DFT results

When AcNaSe2Sr2Te2 in P2/m (uniaxial [010] strain of +3%) is calculated with hybrid DFT (HSE06), the computed bandgap energy is 2.04 eV.
We ran DFT (LDA) on monoclinic wolframite-type copper(II) tungstate (+2% (010) biaxial strain) (remark: not the ground state) and found that its density of states within about 0.4 eV of the Fermi energy is 0.291 states/eV per atom, its spin polarisation in the vicinity of the Fermi level is -15.41 % and its largest local spin magnetic moment μ_spin is 0.497 Bohr magnetons. In experiments on unstrained CuWO4 (triclinic cuproscheelite, P-1), the ordered moment is 0.67 μB (for Cu).
When GaLi2LuS4 in I-4 is calculated with DFT (r2SCAN) (remark: without LO-TO splitting), the maximum zone-center phonon frequency (no LO-TO splitting) is 358 cm⁻¹.
When 15R-silicon carbide is calculated with DFT (r2SCAN), the length of lattice vector a is 3.078 Å, the cell parameter along the c axis is 37.77 Å, the volumetric mass density is 3.222 g/cm³, the nearest-neighbor distance averaged over all atoms is 1.885 Å, the shortest bond length from Si to its first coordination sphere is 1.884 Å and the first-shell Si bond distance (max.) is 1.894 Å. Experimentally, SiC (R3m) has a = 3.073 Å (15R) and a density of 3.21 g/cm³ (15R).
We ran DFT (r2SCAN) on SnCuGe in F-43m and found that its atomic volume is 19.5 Å^3/atom.
When Al3As2Sb in Pmn21 is calculated with DFT (PBEsol), the direction-averaged hole mass m_h (harmonic mean) is 0.304 m₀, the polycrystalline shear modulus in the Voigt-Reuss-Hill approximation is 35.42 GPa, the VRH Young's modulus is 89.86 GPa, the Poisson's ratio (Voigt–Reuss–Hill average) is 0.269 and the H_V (empirical estimate) is 5.348 GPa.
When LaMo2N6Y in Amm2 is calculated with hybrid DFT (HSE06), the computed bandgap energy is 1.68 eV.
We ran hybrid DFT (HSE06) on AgScY2 in P4/mmm and found that its ΔE_f is -0.10 eV per atom.
We ran MS0 on BaLa2Se3 in P-3m1 and found that its ΔE_f is -2.12 eV per atom.
We ran BEEF-vdW on Ba2Zn3 in R-3m and found that its ΔE_f is -0.20 eV per atom.
When AuLaOS in Cmme is calculated with MACE-MPA-0+D3(BJ) (machine-learned potential), the polycrystalline shear modulus in the Voigt-Reuss-Hill approximation is 40.20 GPa, the VRH Young's modulus is 104.3 GPa, the Poisson's ratio (Voigt–Reuss–Hill average) is 0.297, the aggregate compressional wave velocity V_P is 4.019 km s⁻¹, the transverse acoustic velocity v_T in polycrystalline form is 2.161 km s⁻¹ and the Debye temperature from elastic constants is 271.5 K.
When ScHfRuCu in F-43m is calculated with MACE-MPA-0 (machine-learned potential), the minimum optical phonon frequency ω_min at the Γ point (imaginary modes negative) is 112.0 cm⁻¹.